DFT results

Crystal, Space group, System, Functional, Remark, Result, experimental value
EuCuSF, P4/nmm, -1% uniaxial strain along [001], PET-OMat-S (machine-learned potential), -, cell volume per atom 16.5 Å^3/atom, unstrained EuCuSF (P4/nmm): volume 16.85 Å³/atom (diffraction)
Lu₃Ni₂Cd₂Ga₄, #59, -, PBE, -, unit-cell parameter a 5.669 Å; b 9.004 Å; unit-cell parameter c 8.123 Å, -
BeZnSeTe, Pmm2, -3% biaxial strain in the (010) plane, DD-r2SCANH+SOC, -, calculated smallest direct gap 2.159 eV, -
Y4Sn3Si5, C2, -, PBEsol, -, DOS within ~0.4 eV of E_F 0.413 states/eV per atom, -
CH₄N₂Se, #26, strained +5.4% in shear between [100] and [001], rVV10, -, E_strained − E_unstrained 0.139 meV/atom; stress in shear 0.052 GPa, -
high-temperature hexagonal barium aluminate, -, under uniaxial strain of -1.2% in the [0001] direction, PBEsol, -, m_e* 0.43 m0, -
Hf4CdC2As, P-6m2, -, PBEsol, -, cell volume per atom 16.3 Å^3/atom, -
VWB₄, #51, -, MACE-MPA-0 (machine-learned potential), -, cell volume per atom 8.3 Å^3/atom, -
B6As5Sb, Cm, +2% biaxial strain in the (001) plane, GFN1-xTB (tight binding), -, m_e* 0.37 m0, -
Ba₂MnS₄, #69, -, BEEF-vdW, not the ground state, net spin moment 0.00 Bohr magnetons per atom, -
Fe₉Al₂In, #164, -, PBEsol, -, heat of formation -0.05 eV/atom, -
vanadium monoselenide (VSe), #194, (0001) plane strained biaxially by -2%, HSE06, not the ground state, cell volume per atom 18.9 Å^3/atom, unstrained VSe (P63/mmc): volume 16.59 Å³/atom (diffraction)